Computed values

NbTaMgBa₃O₉ (No. 156) by DFT-r2SCAN (remark: signs depend on the cell's orientation) → piezoelectric coefficient d15 4.4 pC/N, piezoelectric coefficient d22 1.7 pC/N, piezoelectric coefficient d31 0.4 pC/N, piezoelectric coefficient d33 0.4 pC/N
kagome-staircase V₂Ni₃O₈ by r²SCAN+U (remark: without LO-TO splitting) → highest-frequency Γ mode without LO–TO splitting 891 cm-1; vs experiment: highest zone-centre phonon 885 cm⁻¹ (orthorhombic Kagome-staircase, powder, 300 K, FTIR transmission)